skutterudite EuRu4P12; DFT-r2SCAN; mean atomic volume 15.4 Å3/atom
trigonal ZrTeI (P3m1, trigonal); vdW-DF3-opt2; mean atomic volume 30.4 Å3/atom
trigonal MgAgTlCl<sub>6</sub> (P312, trigonal); optB86b-vdW; mean atomic volume 24.6 Å3/atom
orthorhombic In<sub>2</sub>Na (Cmcm, orthorhombic); DFT-PBEsol; mean atomic volume 25.4 Å3/atom
trigonal ThCl<sub>2</sub> (P-3m1, trigonal); r2SCAN+rVV10; mean atomic volume 25.8 Å3/atom
orthorhombic GeTe (Cmc2<sub>1</sub>, orthorhombic); r2SCAN+rVV10; mean atomic volume 28.4 Å3/atom; vs lab value: GeTe (Fm-3m): volume 27.27 Å³/atom (diffraction)
kesterite SnZnNa<sub>2</sub>S<sub>4</sub>; DFT-r2SCAN; mean atomic volume 24.6 Å3/atom
triclinic TiTl<sub>2</sub>O<sub>3</sub> (P-1, triclinic); r2SCAN+rVV10; mean atomic volume 18.2 Å3/atom
ZrSe2 (P-3m1); HSE06+D3; mean atomic volume 23.8 Å3/atom
rhombohedral H<sub>3</sub>BO<sub>3</sub> (R-3, rhombohedral); r2SCAN+rVV10; mean atomic volume 8.9 Å3/atom; vs lab value: H3BO3 (P32): volume 9.79 Å³/atom (297 K, diffraction)
monoclinic In<sub>2</sub>Tl<sub>2</sub>RbBr<sub>5</sub> (P2, monoclinic); r2SCAN+rVV10; mean atomic volume 31.6 Å3/atom
orthorhombic Sc<sub>2</sub>YLuO<sub>6</sub> (Pmn2<sub>1</sub>, orthorhombic); DFT-r2SCAN; mean atomic volume 12.1 Å3/atom
TbO(OH) (P21/m); r2SCAN+rVV10; mean atomic volume 11.1 Å3/atom
monoclinic BaSb<sub>2</sub>Se<sub>4</sub> (P2<sub>1</sub>/c, monoclinic); r2SCAN+rVV10; mean atomic volume 29.6 Å3/atom; vs lab value: volume 29.31 Å³/atom (diffraction)
tetragonal CuLuBa<sub>2</sub>O<sub>4</sub> (P4/mmm, tetragonal); DFT-r2SCAN; mean atomic volume 18.4 Å3/atom
α-Cs3Sb2Cl9 (P-3m1); r2SCAN+rVV10; mean atomic volume 32.1 Å3/atom; vs lab value: Cs3Sb2Cl9 (P321): volume 33.68 Å³/atom (diffraction)